Calculated properties

According to MACE-MPA-0 (machine-learned potential), ScB4N5 (space group I-4m2) (remark: doubtful: the cell is unstable against strain in DFT) has an elastic constant C11 of 595.2 GPa, an elastic constant C12 of 87.03 GPa, an elastic constant C13 of 203.8 GPa, an elastic constant C33 of 476.0 GPa and an elastic constant C44 of -700.0 GPa.
At the LDA level, W3Mo (space group Fm-3m) shows a cell volume per atom of 15 Å³/atom.
According to WC, AlZn3 (space group Pm-3m) has an average DOS within approximately ±0.4 eV of the Fermi level of 0.304 states/eV per atom.
According to r²SCAN, GaAl2In2P4As (space group Imm2) has a ΔE_f of -0.5 eV/atom.
According to PET-OMat-S (machine-learned potential), Sn2ZnHgSb4 (space group I-4) (+3% shear strain between [110] and [001]) has a minimum optical phonon frequency ω_min at the Γ point (imaginary modes negative) of 30.80 cm⁻¹.
According to BEEF-vdW, H3SBr (space group R3m) (-3% uniaxial strain along [1-100]) (remark: doubtful: it relaxed to a cell whose proportions differ from the given one's by over 8%) has a minimum optical phonon frequency ω_min at the Γ point (imaginary modes negative) of 96.43 cm⁻¹.
According to PET-MAD-S 1.6 (machine-learned potential), AlGa3In2P6 (space group P3m1) has a cell volume per atom of 22 Å³/atom.
According to HSE06, SnSi3 (space group P-3m1) (at 1.5 GPa) has a theoretical E_g^dir of 0.672 eV.
According to PET-OMat-S (machine-learned potential), NiCoIn2Sb2 (space group R3m) (-1% biaxial strain in the (10-10) plane) has an E_strained − E_unstrained of 1.756 meV/atom and a mean in-plane stress (negative in compression) of -1.389 GPa.
At the PBEsol level, rhombohedral barium titanate (-2.4% uniaxial strain along [1-100]) (remark: doubtful: two programs disagree under PBEsol) shows a κ_L along the c axis at 300 K of 6.083 W/m·K. In the lab, unstrained BaTiO3 (P4mm) shows a thermal conductivity of 2.6 W/(m K) (single crystal, along c, 295 K, frequency-domain thermoreflectance).
At the PBEsol level, monoclinic Ga2S3 (space group Cc) (+2.4% biaxial strain in the (001) plane, other dimensions held) shows an ε(0) of 10. Experiment gives unstrained Ga2S3 (γ, F-43m) a static permittivity of 7.5 (298 K, infrared reflectivity).
At the PBEsol level, InPtTi6 (space group Pm-3) shows an average DOS within approximately ±0.2 eV of the Fermi level of 1.210 states/eV per atom, an isotropic shear modulus μ (Hill approximation) of 61.33 GPa, an E_Hill of 160.9 GPa, an elastic constant C11 of 245.2 GPa, an elastic constant C12 of 90.89 GPa and an elastic constant C44 of 52.58 GPa.
According to rigid-ion Morse (force field), MnSr2O3 (space group Immm) (remark: doubtful: it relaxed to a cell whose proportions differ from the given one's by over 8%) has a minimum optical phonon frequency ω_min at the Γ point (imaginary modes negative) of -55.92 cm⁻¹.
According to PBEsol, Co2LuGe2 (space group I4/mmm) (+3% uniaxial strain along [001]) has a cell volume per atom of 15 Å³/atom.
According to SOGGA11, AuSc3O6 (space group P-1) has a CBM effective mass of 1.87 m₀.
At the optB88-vdW level, Mo4S7Te (space group R3m) shows an average DOS within approximately ±0.4 eV of the Fermi level of 0.595 states/eV per atom.